First-principles data

tetragonal BiOCl / HSE06@PBE / computed band gap Eg: 3.62 eV [expt.: band gap 3.4 eV (matlockite (PbFCl type), approximate)]
tetragonal InBi (space group P4/nmm, no. 129), (001) biaxial strain, ε = +0.5% / DFT (LDA) / density of electronic states g(E) within roughly 0.2 eV on either side of the Fermi level: 0.282 states/eV per atom
Ge3HfSn2O9 (space group P4mm) / rVV10 / heat of formation: -1.71 eV atom⁻¹
orthorhombic La2YAl3O9 (space group Cmmm, no. 65), (001) biaxial strain, ε = +2% / MACE-MPA-0 (machine-learned potential) / V/N: 11.1 Å³/atom
trigonal ordered InSe0.5S0.5 (space group P3m1, no. 156), ordering with P3m1 symmetry, 17% of pairs unlike / PET-OMat-S+D3(BJ) (machine-learned potential) / heat of formation: -0.54 eV atom⁻¹
trigonal YGe2SbTe5 (space group P3m1, no. 156), [0001] axis strained uniaxially by +0.8% / HSE06@PBE / computed band gap Eg: 0.78 eV
cubic Pb2NiWO6 (space group Fm-3m, no. 225), [001] axis strained uniaxially by +1% / DFT-PBEsol / magnetic moment: 0.20 μB/atom
rutile SnO2 (space group P42/mnm, no. 136) / PW91 / computed band gap Eg: 0.96 eV [expt.: band gap 3.5 eV (rutile)]
Pb2Ru2N3F3 (space group Fmm2) / SCAN (remark: doubtful: it includes the strain energy of another functional's geometry) / heat of formation: -0.60 eV atom⁻¹
tetragonal Mn3AgN (space group P-4m2, no. 115) / vdW-DF-cx / density of electronic states g(E) within roughly 0.4 eV on either side of the Fermi level: 0.833 states/eV per atom / highest spin moment of any atom: 2.934 μB [expt.: Mn3AgN (Pm-3m): ordered moment 3.1 μB (powder, for Mn, 4.2 K, neutron diffraction)]
stannite-type Cu2MnSnS4, [100] axis strained uniaxially by +1.5% / r²SCAN+rVV10 / magnetic moment: 0.62 μB/atom [expt.: unstrained Cu2MnSnS4 (I-42m): saturation moment per atom 0.5875 μB (in a saturating field, 1.4 K, vibrating-sample magnetometry)]
tetragonal Li2PbTa2O7 (space group I4/mmm, no. 139) / SevenNet-0 (machine-learned potential) / Voigt–Reuss–Hill shear modulus: 68.36 GPa / modulus of elasticity (Hill average): 169.6 GPa / elastic modulus C11: 310.1 GPa / elastic modulus C12: 95.86 GPa / elastic modulus C13: 67.30 GPa / elastic modulus C33: 91.12 GPa